Computed values

compound, space group, system, theory, remark, result, experiment
TiZr3O8, I-42m, +1% biaxial strain in the (110) plane, PBEsol, -, ε⊥ (normal to the (110) plane) -1.395 %, -
PdPt3GeSi3, Pm, -, PW91, -, N(E) within ~0.2 eV of EF 0.249 states/eV per atom, -
Co2Rh3LiO8, R3m, -, r2SCAN, -, maximum local spin moment 2.650 μB, -
PtTiSi, F-43m, "+1% uniaxial strain along [001], other dimensions held", r2SCAN, -, computed smallest direct gap 2.073 eV, -
WCS, C2/m, at 7.5 GPa, r2SCAN, -, volume 11.5 Å^3/atom, -
ZnHg2MgO4, Pmmm, -, r²SCAN+rVV10, doubtful: it includes the strain energy of another functional's geometry, formation enthalpy -1.08 eV atom⁻¹, -
BiNbLi2O6, R-3, -, PBE, -, volume 11.6 Å^3/atom, -
AuPt, P4/mmm, -, PBEsol, -, unit-cell parameter a 2.812 Å; c lattice constant 4.032 Å; density 20.42 g/cm^3; average nearest-neighbour interatomic distance 2.812 Å; shortest bond length from Au to its first coordination sphere 2.812 Å; largest Au–ligand distance in the first coordination shell 2.832 Å, -
Cs2Sn2Cl3Br3, P-4m2, -, PBEsol, -, volume 35.9 Å^3/atom, -
SnSiO4, Pc, +1% biaxial strain in the (001) plane, LDA, -, computed electronic band gap 2.60 eV, -
AgInTe2, I-42d, -, PBE, -, bulk modulus K 37 GPa, bulk modulus 29.6 GPa (chalcopyrite)
cubic lead titanium oxide, -, started as Pmmm, PW91, -, E − E(P4mm) 36.38 meV/atom, -
Pb2Pd, I4/mcm, -, SevenNet-0 (machine-learned potential), -, volume 24.4 Å^3/atom, volume 22.95 Å³/atom (diffraction)
Fe4Se3Te, -, sheet, PBEsol, doubtful, work function Φ 4.18 eV, -
lithium digermanate, Ccc2, -, PBE, -, electron effective mass 0.52 m_0, -
h-magnesia, P6_3/mmc, -2.4% biaxial strain in the (11-20) plane, PET-OMat-S (machine-learned potential), without LO-TO splitting, highest Γ-point phonon frequency 572 cm⁻¹, "unstrained MgO (rocksalt, Fm-3m): highest zone-centre phonon 396.5 cm⁻¹ (single crystal, 295 K, infrared reflectance)"
Ge3Si7, Cm, -1.6% uniaxial strain along [010], PBE, -, elastic strain energy 2.535 meV/atom; uniaxial tensile stress (negative in compression) -2.399 GPa, -
TiWCN, R3m, -, PBE, -, volume 10.2 Å^3/atom, -
Hf2TaNbC4, C2/m, "-1.5% biaxial strain in the (001) plane, other dimensions held", PBE, -, N(E) within ~0.2 eV of EF 0.288 states/eV per atom; elastic strain energy 12.24 meV/atom; direction-averaged in-plane stress σip (positive for tension) -11.39 GPa, -
LaAgO2, R-3m, -, GW (G0W0 from PBE), -, computed smallest direct gap 3.973 eV, -
tungsten disulphide, P6_3/mmc, -, LDA+SOC, -, computed smallest direct gap 1.689 eV, "smallest direct gap 2.0 eV (300 K, A exciton transition energy, exciton binding not added)"
InY6BN8, C2/m, -, PET-MAD-S 1.6 (machine-learned potential), -, lowest zone-center optical phonon frequency (negative if imaginary) 36.66 cm⁻¹, -
germanium(II) fluoride, Pnma, +0.75% biaxial strain in the (001) plane, PBE0@PBE, "doubtful: the step to a band edge, which was taken from another method's bands, may not hold here", computed electronic band gap 5.97 eV, -
Al3FeLa2, R-3m, -, PET-OMat-S (machine-learned potential), -, bulk modulus K 71 GPa, -